DFT results

Crystal, Symmetry, Method, Remark, Total magnetic moment per atom [μ_B/atom], expt.
NiAs-type SnCu, -, r²SCAN+rVV10, -, 0.00, -
hexagonal Na3Sb, P6_3/mmc, r²SCAN+rVV10, -, 0.00, -
InCuNi2, Fm-3m, r²SCAN, -, 0.00, -
Al2BiAs, P-4m2, r²SCAN+rVV10, -, 0.00, -
Ge3Sb2O9, P6_3/m, r²SCAN+rVV10, -, 0.00, -
Sm4BaSi3O12Se, P6_3, r²SCAN, 4f moments left out, 0.00, -
SnSc3B, Pm-3m, r²SCAN, -, 0.00, -
Pb6GeO8, F-43m, r²SCAN+rVV10, -, 0.00, -
Bi3B5O12, Pnma, r²SCAN+rVV10, -, 0.00, -
SrMg11Pd, C2/m, r²SCAN, -, 0.00, -
La5BaSe8, I-4, r²SCAN+rVV10, -, 0.00, -
Zn2RhY, Cmcm, r²SCAN, -, 0.00, -
AlCo3Mn2, P-3m1, r²SCAN, the magnetic order is undecided, 1.34, -
NdAlGe, I41md, r²SCAN, 4f moments left out, 0.00, "saturation moment per atom = 0.9667 μB (LaPtSi-type tetragonal, single crystal, in a saturating field, 2 K, magnetisation)"
Heusler CuAuZn2, Fm-3m, GGA-PBEsol, -, 0.00, -
WHfO4, C2/m, r²SCAN+rVV10, -, 0.00, -
PdSc7W12O48, P1, r²SCAN, the magnetic order is undecided, 0.01, -
Ca2ZnAs2, Cmc21, r²SCAN, -, 0.00, -
Sr3In(BO3)3, R-3, HSE, -, 0.00, -
Ta2AlO6, Cmmm, r²SCAN, -, 0.00, -
Pr3Si2S8Br, C2/c, r²SCAN, 4f moments left out, 0.00, -
Mn2ThSi2, I4/mmm, r²SCAN, -, 0.00, -
Hf15Y16SiO56, R-3m, r²SCAN, -, 0.00, -
GaMgLa, P-62m, r²SCAN, -, 0.00, -
IrAg2O4, C2/m, r²SCAN, the magnetic order is undecided, 0.12, -
CuNpGe, P6_3/mmc, r²SCAN, -, 1.34, -
ZnInON, P3m1, r²SCAN+rVV10, -, 0.00, -
rutile MgF2, -, r²SCAN, -, 0.00, -
Fe4Sm3LaO12, Pm, r²SCAN+U, 4f moments left out, 0.00, -
Th2SrAs3, Immm, r²SCAN+rVV10, -, 0.00, -
Sn2CuNiLa, P4/nmm, r²SCAN, -, 0.00, -
rock-salt MnO, -, HSE, -, 0.00, -